Computed values

Experimentally, MgF2 (P42/mnm) has a static permittivity of 5.1 (ceramic, hot-pressed).
Q: What does hybrid DFT (HSE06) give for PdF2-type MgF₂?
A: The static dielectric constant is 8.9.

Q: What does DFT (r2SCAN) give for InPdMg (Pnma)?
A: The volumetric mass density is 7.32 g/cm3, the ΔE vs. competing phases is 14 meV/atom, the cohesion energy is 3.27 eV atom⁻¹ and the total density of states (TDOS) at E_F is 0.32 per eV per atom.

Q: What does DFT (r2SCAN) give for IrSrSi₃ (I4mm)?
A: The average volume per atom is 18.2 Å3/atom.

Q: What does DFT (PBEsol) give for K2TlAlTe4 (I-42m)?
A: The average volume per atom is 32.6 Å3/atom.

Q: What does r2SCAN+rVV10 give for A-type Y2O3 (P-3m1)?
A: The total magnetic moment per atom is 0.00 μB per atom.

Q: What does DFT (PBEsol) give for Ba3Ca2Au2Te2 (R-3m)?
A: The average volume per atom is 36.9 Å3/atom.

Task: estimate the r2SCAN+rVV10 result for Li₂TeI₆ (R3̄).
Answer: volumetric mass density 4.79 g/cm3, ΔE vs. competing phases -25 meV/atom and cohesion energy 2.31 eV atom⁻¹

Task: estimate the DFT (r2SCAN) result for NiLiH₂ (P4/mmm).
Answer: enthalpy of formation -0.24 eV atom⁻¹

Task: estimate the r2SCAN+rVV10 result for HgPd₂ (Cmmm).
Answer: volumetric mass density 14.02 g/cm3, cohesion energy 3.42 eV atom⁻¹ and total density of states (TDOS) at E_F 0.37 per eV per atom

Q: What does r2SCAN+rVV10 give for NaIO₃·H₂O (P1)?
A: The total magnetic moment per atom is 0.00 μB per atom.

Task: estimate the r2SCAN+rVV10 result for CaNaSb (Pnma).
Answer: average electron effective mass 0.70 mₑ

Q: What does r2SCAN, an upper bound give for V₂Ta₃Rb₃O₁₄ (P31m)?
A: The potential well depth ΔE of the polar state is 47.1 meV/atom and the polarization switching barrier is 47.1 meV/atom.

As measured, AlYGe (Cmcm) has a volume of 20.31 Å³/atom (diffraction).
Task: estimate the PBEsol, at 300 K with vibrations result for AlYGe (Cmcm).
Answer: PBEsol volume at 300 K including vibrational effects 20.07 Å3/atom

Task: estimate the DFT (r2SCAN) result for Pt₃Pa (Pm3̄m).
Answer: volumetric mass density 18.68 g/cm3, ΔE vs. competing phases 172 meV/atom, cohesion energy 6.77 eV atom⁻¹ and total density of states (TDOS) at E_F 0.88 per eV per atom

Q: What does DFT (PBEsol) give for Ga₈Sr (I4/mmm)?
A: The average volume per atom is 19.5 Å3/atom.

Q: What does DFT (PBEsol) give for In₂Pd₂Sr (P4/nmm)?
A: The average volume per atom is 23.0 Å3/atom.

Q: What does r2SCAN+rVV10 give for Bi₂Ba₂LiNa (P6̄m2)?
A: The highest hole effective mass in any crystal direction is 0.51 mₑ, the energy separation to the next band at the valence band maximum is 0.31 eV, the smallest splitting between the lowest and next conduction bands near the conduction band minimum is 0.88 eV, the minimum energy spacing between the highest and second-highest valence bands near the band edge is 0.22 eV, the averaged effective mass of the heavier carrier type (electron or hole) is 0.34 mₑ and the electron vs. hole anisotropy contrast is 11.9.

Task: estimate the PBE, for the best-conducting or the mean polarisation result for Cu₃CsS₃ (P6̄2m) (wavelength: 633, thickness: 10).
Answer: energy ħω_pl of the lowest plasma resonance (highest-conductivity or mean polarisation) 2.32 eV and photon energy at which the imaginary part of the interband dielectric function reaches 1 (highest-conductivity polarization or polarization average) 0.43 eV

Task: estimate the hybrid DFT (HSE06) result for KAsP₂S₆ (P2₁).
Answer: calculated E_g 2.91 eV

Task: estimate the DFT (r2SCAN) result for AlGa (P4/mmm).
Answer: average volume per atom 16.5 Å3/atom

Task: estimate the DFT (r2SCAN) result for VBi₂KO₆ (R3).
Answer: volumetric mass density 6.55 g/cm3, ΔE vs. competing phases 149 meV/atom and cohesion energy 4.52 eV atom⁻¹

Task: estimate the r2SCAN, of the electrons alone, at long wavelengths result for Li2CdF4 (Cmmm).
Answer: real part of the refractive index 1.460 and optical birefringence 0.026

Q: What does DFT (PBE) give for Sn₅Ni₃K (P6/mmm)?
A: The enthalpy of formation is -0.21 eV atom⁻¹.

Q: What does DFT (PBE) give for AlCuLi (P6̄2m)?
A: The total magnetic moment per atom is 0.00 μB per atom.